Simulation summary

| Formula | Space group | System | Functional | Cell volume per atom [Å³/atom] | expt. |
|---|---|---|---|---|---|
| In3GaAl2N6 | P3m1, #156 | (0001) in-plane biaxial strain of -1.2% | optPBE-vdW | 13.3 | - |
| ZnTe | P6_422, #181 | (11-20) in-plane biaxial strain of +1.2% | DFT-LDA | 24.6 | unstrained ZnTe (F-43m): volume 28.22 Å³/atom (diffraction) |
| HfTi2Fe | Immm, #71 | - | DFT (PBEsol) | 15.6 | - |
| LaTi2AlC | P4/mmm | - | DFT (PBEsol) | 18.4 | - |
| Sn5C | P3m1, #156 | - | PET-OMat-S (machine-learned potential) | 29.7 | - |
| In7Al | Fm-3m | - | DFT-LDA | 23.6 | - |
| Ti2PtS4Se2 | P3m1, #156 | - | HSE06+D3(BJ) | 18.9 | - |
| Ga2PbBr6 | R3, #146 | - | r²SCAN+D3(BJ) | 33.5 | - |
| AlInN2 | P-4m2, #115 | +3% axial strain in the [100] direction | r2SCAN meta-GGA | 12.9 | - |
| Ti2PdAl3 | R-3m, #166 | - | PET-OMat-S (machine-learned potential) | 15.9 | - |
| Sc2N | R-3m | - | rVV10 | 16.1 | - |
| YZn3N3 | P6_3/mmc, #194 | - | DFT (PBEsol) | 12.1 | - |